Rb₂GeClBr₅ (I4mm, no. 107) by DFT-HSE06 -> calculated min. direct gap 2.127 eV
SrCa₄MgO₆ (C2/m, no. 12) by DSH -> calculated min. direct gap 7.006 eV, median optical transition energy 12.68 eV
In₂AlGa₅P₆As₂ (Pm, no. 6) by PET-MAD-S 1.6 (machine-learned potential) -> cell volume per atom 22.3 Å3/atom
Na2GeMoN4 (I-4) by PET-OMat-S (machine-learned potential) -> elastic stiffness constant C44 58.59 GPa, VRH Poisson's ratio 0.266, polycrystalline longitudinal sound velocity 5.933 km/s, transverse elastic wave velocity in the polycrystal 3.350 km/s, Debye temperature from elastic constants 455.1 K
NaRhAs (P2₁3, no. 198) by DFT-r2SCAN -> density ρ 5.091 g cm⁻³, mean nearest-neighbour distance 2.567 angstrom, cell length a 6.399 angstrom, average nearest-neighbor distance at the 8-coordinate Na site 3.251 angstrom
Al₄GaNP₄ (Imm2, no. 44), uniaxial strain ε = -1% along [001] by TASK (remark: doubtful: the differences between the cells may be largely numerical noise or rounding) -> electron effective mass m* 0.30 m0
Sr3Ga3Ge2TaO14 (P321) by DFT-PBEsol -> cell volume per atom 13.5 Å3/atom
MgCo₂Sn (P4/mmm, no. 123) by DFT-r2SCAN -> density of states within about 0.2 eV of the Fermi energy 0.508 states/eV per atom, mean magnitude of the group velocity on the Fermi surface 2.285 10⁵ m/s, Hill-averaged shear modulus G_H 79.58 GPa, aggregate Young's modulus Y (VRH) 201.8 GPa, elastic stiffness constant C11 259.4 GPa, elastic stiffness constant C12 58.57 GPa
cubic K₂SnI₆ by PET-OMat-S (machine-learned potential) -> ΔE_f -0.96 eV atom⁻¹
Te₂I (ditellurium iodide) (C2/m, no. 12) by PET-OMat-S+D3(BJ) (machine-learned potential) (remark: without LO-TO splitting) -> highest Γ-point phonon frequency 172 cm-1
MnRuRhGa (R3m, no. 160), 3 GPa by DFT-PBEsol -> relative volume change -1.254 %
hcp Gd (P63/mmc) by MACE-MPA-0 (machine-learned potential) -> cell volume per atom 33.0 Å3/atom [observed: volume 33.05 Å³/atom (106 K, diffraction)]
TiAl7 (Fm-3m), -1% biaxial strain in the (001) plane by OFR2 -> density of states within about 0.2 eV of the Fermi energy 0.626 states/eV per atom, strain-induced change in total energy 1.654 meV atom⁻¹, average in-plane stress (tensile positive) -1.415 GPa
USb (Pm-3m) by rVV10 -> density of states within about 0.2 eV of the Fermi energy 1.441 states/eV per atom, mean magnitude of the group velocity on the Fermi surface 1.288 10⁵ m/s, spin polarization near the Fermi level 82.27 %, Hill-averaged shear modulus G_H 29.03 GPa, aggregate Young's modulus Y (VRH) 77.30 GPa, elastic stiffness constant C11 121.8 GPa
Ir₃Pt₄ (Imm2, no. 44) by DFT-r2SCAN -> density ρ 21.73 g cm⁻³, mean nearest-neighbour distance 2.717 angstrom, cell length a 2.765 angstrom, lattice constant b 3.876 angstrom, c-axis length 19.35 angstrom, average nearest-neighbor distance at the 12-coordinate Pt site 2.766 angstrom
BaSrPb₂Se₄ (P2/m, no. 10) by DFT-PBEsol -> calculated min. direct gap 1.362 eV
Hg₃Zn₂S₅ (Cm, no. 8) by DFT-HSE06 -> cell volume per atom 23.4 Å3/atom
TlMgSbBr₆ (P312, no. 149) by DFT-PBEsol -> electron effective mass m* 1.01 m0
Rb₂CdGeSe₄ (I-4, no. 82) by DFT-r2SCAN -> electron effective mass m* 0.33 m0
BaNiTe₂O₈ (R-3, no. 148), all spins aligned parallel by PBEsol0 -> net magnetic moment μ 0.17 Bohr magnetons per atom
TaSn (F-43m, no. 216) by LAK -> cell volume per atom 33.4 Å3/atom
Cd₃ZnS₂Te₂ (R3m, no. 160), ε_biax = +0.5% in the (0001) plane by DFT-HSE06 -> strain perpendicular to the (0001) plane -0.362 %
cubic Ba₂BiTaO₆ (Fm-3m, no. 225) by DFT-HSE06 -> calculated energy gap 3.71 eV [observed: Ba2BiTaO6 (R-3): band gap 3.2 eV (film, 40 nm, optical absorption)]
CrPtF6 (P-1), spins alternating (001) planes by DFT-r2SCAN (remark: doubtful: the run may have ended in a false, metastable or unconverged electronic or spin state) -> net magnetic moment μ 0.00 Bohr magnetons per atom